First-principles data

Compound  Space group  System  Functional  Remark  Result  experiment
Sn3SiGe2  Imm2  -1% biaxial strain in the (001) plane  PBE  -  energy relative to the unstrained cell 1.538 meV/atom; mean in-plane stress, positive in tension -0.840 GPa  -
CdPb5O6  -  2D sheet, +1% uniaxial strain in its plane, at right angles to a shortest lattice vector  HSE06@PBE  doubtful  ionization energy 5.36 eV  -
ordered YAl2.5In0.5  I4/mmm  -  r²SCAN+SOC  -  volume 20.0 Å³ per atom  -
Fe2IrPtNi4  Pmm2  -  PBEsol  -  density of states within about 0.2 eV of the Fermi level 1.022 states/eV per atom; spin polarisation near the Fermi level -21.76 %; largest spin moment on one atom 2.922 μB  -
NbSSe  R3m  -  PBE+D3(BJ)  -  volume 19.7 Å³ per atom  -
tetragonal perovskite SrZrO3  -  -  PBEsol  -  lattice constant a 5.744 Å; lattice constant c 8.332 Å; density 5.481 g/cm³; mean distance to the nearest neighbour 2.187 Å  a = 5.85, c = 8.295 Å (tetragonal, high-temperature form, above 900 C), density = 5.3 g/cm³ (tetragonal perovskite, 1173 K, theoretical density)
hexagonal-diamond Ge  -  +3.6% biaxial strain in the (0001) plane, other dimensions held  GFN1-xTB (tight binding)  -  energy relative to the unstrained cell 29.13 meV/atom; mean in-plane stress, positive in tension 4.734 GPa  -
ordered AlP0.5As0.5  Pmn21  +1.6% biaxial strain in the (001) plane  PBEsol  -  lowest optical phonon at the zone centre (negative if imaginary) 73.52 cm⁻¹; mean electronic relative permittivity 9.063; long-wavelength refractive index (mean over directions) 3.010  -
Cd3MgZn2O6  P31m  +0.5% uniaxial strain along [11-20]  MACE-MPA-0 (machine-learned potential)  without LO-TO splitting  highest zone-center phonon 522 cm⁻¹  -
Mg2TiSiO6  R3  -  PBEsol+U  -  electron effective mass 2.07 electron masses  -
PtHgIn  P3m1  -3.6% biaxial strain in the (0001) plane, other dimensions held  LDA  -  density of states within about 0.2 eV of the Fermi level 0.386 states/eV per atom  -
IrNiSi4  R-3m  -  LDA  doubtful: it includes the strain energy of another functional's geometry  formation energy -0.50 eV per atom  -
trigonal Te  P3221  -0.8% uniaxial strain along [11-20]  PET-OMAD-S+D3(BJ) (machine-learned potential)  doubtful  volume 29.7 Å³ per atom  unstrained Te (P3121): volume = 33.94 Å³/atom (diffraction)
Ti2N2O  Cmc21  -4.5% uniaxial strain along [100]  GW (G0W0 from PBE)  -  calculated band gap 3.39 eV  -
C  -  2D sheet, -3% uniaxial strain along a shortest lattice vector  PBE  without LO-TO splitting  highest zone-center phonon 1656 cm⁻¹  -
HfN  F-43m  -  PBEsol  -  density of states within about 0.2 eV of the Fermi level 0.319 states/eV per atom; shear modulus (Hill average) 87.51 GPa; Young's modulus (Hill average) 230.4 GPa; energy relative to the P63/mmc structure 330.9 meV/atom; Poisson's ratio (Hill average) 0.317; longitudinal speed of sound in a polycrystal 5.412 km/s  HfN (cubic, Fm-3m): shear modulus = 202 GPa, Poisson's ratio = 0.25; HfN (fcc, Fm-3m): Young's modulus = 530 GPa
GeSb2S2Te2  R3m  -  MACE-MPA-0 (machine-learned potential)  doubtful: it includes the strain energy of another functional's geometry  formation energy 0.04 eV per atom  -
trigonal SbI3  -  at 8 GPa  LDA  -  calculated band gap 1.55 eV  SbI3 (R-3) at ambient pressure: band gap = 2.3 eV
CO2  P6222  -  HSE06@PBE  -  calculated band gap 8.64 eV  -
hcp Nb  P63/mmc  -  r2SCAN  -  density of states within about 0.2 eV of the Fermi level 1.314 states/eV per atom; mean Fermi velocity 5.143 10⁵ m/s  -
PdCoNi6  P4/mmm  -  SevenNet-l3i5 (machine-learned potential)  -  lowest optical phonon at the zone centre (negative if imaginary) 116.0 cm⁻¹  -
Na5Mn4FeO10  R-3m  -  PBE+U  -  lattice constant a 3.097 Å; lattice constant c 80.99 Å  -
m-ZrO2  -  -1.6% biaxial strain in the (100) plane  PET-MAD-S 1.6 (machine-learned potential)  -  energy relative to the unstrained cell 7.023 meV/atom; mean in-plane stress, positive in tension -5.913 GPa  -
ordered Mg0.2Zn0.8O  R3m  +1.5% biaxial strain in the (0001) plane  PBE  -  hole mass (harmonic mean over directions) 0.540 m_e; energy relative to the unstrained cell 3.907 meV/atom; mean in-plane stress, positive in tension 3.471 GPa  -
hematite (Fe2O3)  -  +4.5% biaxial strain in the (0001) plane  rSCAN  -  magnetic moment 0.00 μB per atom  unstrained Fe2O3 (α (hematite), R-3c): saturation moment per atom = 0.002 μB (in a saturating field, along perpendicular to [111], weak ferromagnetic moment of canted antiferromagnet)
ordered Ti2In0.5Al0.5C  P-6m2  -3% biaxial strain in the (0001) plane  PBEsol  -  calculated band gap 0.00 eV  -
ScAlO3  R-3c  -  HSEsol  -  calculated band gap 5.73 eV  -
InGaO3  R32  -1.5% biaxial strain in the (0001) plane  PBE  -  strain normal to the (0001) plane 1.345 %  -
Hf6WGa2  P-62m  -  PET-OMat-S (machine-learned potential)  -  lowest optical phonon at the zone centre (negative if imaginary) 54.52 cm⁻¹  -
Si5GeN8  Pm  +4.5% biaxial strain in the (001) plane  PBE  -  electron effective mass 0.43 electron masses  -
Ta2CrMoP4  P3m1  -  PBEsol  doubtful: it includes the strain energy of another functional's geometry  formation energy -0.82 eV per atom  -
Ge2Y2Te5  P-3m1  +3% biaxial strain in the (0001) plane  HSE06@PBE  -  calculated smallest direct gap 1.140 eV  -